First-principles data

Calculations on a Pb-for-In substitution in orthorhombic InGaAl2P4 (Amm2) (1 of 4 replaced) with DFT (LDA) yield a calculated largest gap near EF of 0.662 eV and a calculated energy of the lowest unoccupied state relative to the highest occupied state of 0.000 eV.
With hybrid DFT (HSE06), we obtain for a C-for-N substitution (site 4 of 4) in monoclinic In3AlN4 (Pc) (1 of 16 replaced) (remark: doubtful) a calculated largest gap near EF of 0.652 eV.
With hybrid DFT (HSE06), we obtain for neutral F at an interstitial site in rhombohedral ZnSnO3 (R32) (40-atom supercell) a calculated largest gap near EF of 2.678 eV, a calculated energy of the lowest unoccupied state relative to the highest occupied state of 0.000 eV, a net spin magnetic moment per cell of 1 Bohr magnetons and a maximum site-projected spin moment of 0.098 Bohr magnetons. As measured, ZnSnO3 (phase not stated) has a band gap of 3.5 eV (1e+20 carriers per cm³).
Calculations on 2H beta-GaSe with r²SCAN+D3(BJ) yield a calculated largest gap near EF of 1.461 eV and a calculated energy of the lowest unoccupied state relative to the highest occupied state of 1.461 eV. In experiments on it, the band gap is 2.0 eV.
Calculations on a Ni-for-Ag substitution in chalcopyrite AgGaS2 (1 of 8 replaced) with DD-r²SCANH yield a calculated largest gap near EF of 2.029 eV, a calculated energy of the lowest unoccupied state relative to the highest occupied state of 2.029 eV, a net spin magnetic moment per cell of 1 Bohr magnetons and a maximum site-projected spin moment of 0.958 Bohr magnetons. In the lab, undoped AgGaS2 (I-42d) shows a band gap of 2.75 eV (298 K).
Calculations on neutral antisite Al on the In sublattice (site 4 of 5) in monoclinic In5AlAs6 (Pm) (24-atom supercell) with hybrid DFT (HSE06) yield a calculated largest gap near EF of 0.787 eV and a calculated energy of the lowest unoccupied state relative to the highest occupied state of 0.787 eV.
Calculations on a neutral missing O atom (next to 1 H) in triclinic H2CuFe2As2O10 (P-1) (34-atom supercell) with DFT (r2SCAN) (remark: not the ground state; doubtful: the cells may be in different spin or electronic states, so their differences needn't come from the stated change) yield a calculated largest gap near EF of 1.306 eV and a calculated energy of the lowest unoccupied state relative to the highest occupied state of 1.306 eV.
With RS-DDH, we obtain for monoclinic In3GaP4 (Pm) a calculated largest gap near EF of 1.304 eV and a calculated energy of the lowest unoccupied state relative to the highest occupied state of 1.304 eV. When In0.75Ga0.25P (P63mc) is measured, the band gap is 1.6 eV (nanostructure, 10 K, photoluminescence assigned to band-to-band emission).
With PBEsol+SOC, we obtain for zircon-type LuVO4 (I4_1/amd) a calculated largest gap near EF of 2.896 eV and a calculated energy of the lowest unoccupied state relative to the highest occupied state of 2.896 eV. Measurements on it find a band gap of 3.8 eV (single crystal).
With rVV10, we obtain for a Li-for-Sn substitution in 4H-SnS2 (P6_3mc) (1 of 8 replaced) (remark: doubtful: the moment doesn't fit the electron count, so bands are partly filled on this k-mesh) a calculated largest gap near EF of 0.246 eV and a calculated energy of the lowest unoccupied state relative to the highest occupied state of 0.000 eV. In the lab, undoped SnS2 (4-layer polytype, P63mc) shows a band gap of 2.22 eV (optical absorption).
Calculations on a Te-for-Se substitution in tetragonal GeSe2 (I-42d) (1 of 32 replaced) with hybrid DFT (HSE06) yield a calculated largest gap near EF of 2.487 eV and a calculated energy of the lowest unoccupied state relative to the highest occupied state of 2.487 eV. Experiment gives undoped GeSe2 (amorphous) an optical gap of 2.18 eV (298 K, Tauc gap).
Calculations on a freestanding sheet of Si2Se with hybrid DFT (HSE06) yield a calculated largest gap near EF of 0.700 eV and a calculated energy of the lowest unoccupied state relative to the highest occupied state of 0.700 eV.
Calculations on P substituting for N (5-fold site) in Mg3BN3 (P63/mmc) (1 in 24) with DFT-PBEsol yield a calculated largest gap near EF of 0.559 eV and a calculated energy of the lowest unoccupied state relative to the highest occupied state of 0.559 eV.
With hybrid DFT (HSE06), we obtain for chalcopyrite CuInS2 (I-42d) a calculated largest gap near EF of 1.296 eV and a calculated energy of the lowest unoccupied state relative to the highest occupied state of 1.296 eV. Measurements on it find a band gap of 1.5 eV (tetragonal, direct).
Calculations on trigonal Sn4PtS10 (P-3m1) with M08-HX yield a calculated largest gap near EF of 3.963 eV and a calculated energy of the lowest unoccupied state relative to the highest occupied state of 3.963 eV.
Calculations on a neutral missing Al atom (site 4 of 4) in monoclinic Ga2Al4N3P3 (Cm) (48-atom supercell) with DFT (LDA) yield a calculated largest gap near EF of 0.546 eV and a calculated energy of the lowest unoccupied state relative to the highest occupied state of 0.000 eV.